DFT results

Sn3C3Pb2 [R3m, #160] | rev-vdW-DF2 | E_form: 0.7 eV/atom
Ga2PdY3 [P4/mmm, #123] | TPSS (remark: doubtful: it includes the strain energy of another functional's geometry) | E_form: -0.7 eV/atom
Au3FrS2 [P-3m1, #164] | r²SCAN+SOC | E_form: -0.6 eV/atom
Fe2MnSi3 [Cmmm, #65] | PET-OMat-S (machine-learned potential) | E_form: -0.3 eV/atom
Al9Nb2Ti [Fmmm, #69] | HSE06 | E_form: -0.5 eV/atom
CuFr2F5 [P4/mmm, #123] | HSE06 | E_form: -2.2 eV/atom
Ba2TlTaO6 [Fm-3m] | r2SCAN | E_form: -2.7 eV/atom
ZnPb3S3Te [R3m, #160] | BLYP (remark: doubtful: it relaxed to a cell whose proportions differ from the given one's by over 8%) | E_form: -0.5 eV/atom
FeV [Pm-3m, #221] | r2SCAN (remark: doubtful) | E_form: -0.1 eV/atom
Mo3B4 [Immm, #71] | r²SCAN-L | E_form: -0.4 eV/atom
Li2MgPbSe4 [I-4] | PBEsol | E_form: -0.8 eV/atom
SnCuNb [P6_3/mmc, #194] | HSE06 | E_form: 0.0 eV/atom
Mg4GeSn [R-3m, #166] | SCAN (remark: doubtful: it includes the strain energy of another functional's geometry) | E_form: -0.2 eV/atom
GaZn2Au [R3m, #160] | HSE06 | E_form: -0.1 eV/atom
LaGeAl [P6_3/mmc, #194] | PET-OMat-S (machine-learned potential) | E_form: -0.7 eV/atom
SnIrCoSc3 [I4/mmm, #139] | r2SCAN (remark: doubtful: it relaxed to a cell whose proportions differ from the given one's by over 8%) | E_form: -0.7 eV/atom
Fe2InB2 [Cmmm] | rMS-RPBEl (remark: not the ground state) | E_form: -0.1 eV/atom
Hf3FeRh2 [P4/mmm] | SevenNet-0 (machine-learned potential) (remark: doubtful: it relaxed to a cell whose proportions differ from the given one's by over 8%) | E_form: -0.7 eV/atom
CrB-type nickel monoboride | RPA@r²SCAN | E_form: -0.2 eV/atom; vs experimental value: formation enthalpy -46 kJ/mol (quoted from thermochemical reference data)
PdGeTe [F-43m] | HSE06 | E_form: -0.3 eV/atom
PbRbSbCl6 [P312, #149] | vdW-DF3-opt1 | E_form: -1.4 eV/atom
Hg2Zn3S5 [R3m] | r2SCAN | E_form: -0.7 eV/atom
In2B2AsP3 [Pm] | HSE06 | E_form: 0.0 eV/atom
GaIn4LuN6 [C2/m, #12] | HSE06 | E_form: -0.1 eV/atom
Pt3RhHf2 [P4mm, #99] | HSE06 | E_form: -1.1 eV/atom
Pb5C2Ge3 [Cm, #8] | r²SCAN+rVV10 | E_form: 0.8 eV/atom
Ti2HfSc3P6 [C2/m, #12] | HSE06 | E_form: -1.5 eV/atom
Zn2Mg3S3Se2 [R3m, #160] | LDA | E_form: -1.1 eV/atom
KSeO4 [P-1, #2] | HSE06 | E_form: -0.9 eV/atom
GaZn2AgS4 [I-42m, #121] | vdW-DF3-opt2 | E_form: -0.7 eV/atom
Rb2SrCd2S4 [C2/m] | PET-OMat-S+D3(BJ) (machine-learned potential) | E_form: -1.3 eV/atom
HgCd3S3Se [Amm2, #38] | r²SCAN+SOC | E_form: -0.7 eV/atom